Simulation summary

| crystal | space group | system | experiment | method | result |
|---|---|---|---|---|---|
| Pb2Sn2SSe3 | C2/m, No. 12 | - | - | hybrid DFT (HSE06) | calculated Eg 0.2 eV |
| chalcopyrite MgSiAs2 | - | - | band gap 1.83 eV | vdW-DF2 | calculated widest DOS gap near the Fermi level EF 0.899 eV; calculated gap between the highest occupied and lowest unoccupied levels 0.899 eV |
| Ti2HgBr4 | C2/m | - | - | HISS | calculated Eg^dir 0.688 eV; harmonic average of the effective mass of holes over crystal directions 0.954 m0 |
| Sr3Cu3Zn8 | Immm | Al substituting for Zn (4-fold site), 12.5% Al | - | DFT (r2SCAN) | density of states within about 0.4 eV of the Fermi energy 0.396 states/eV per atom |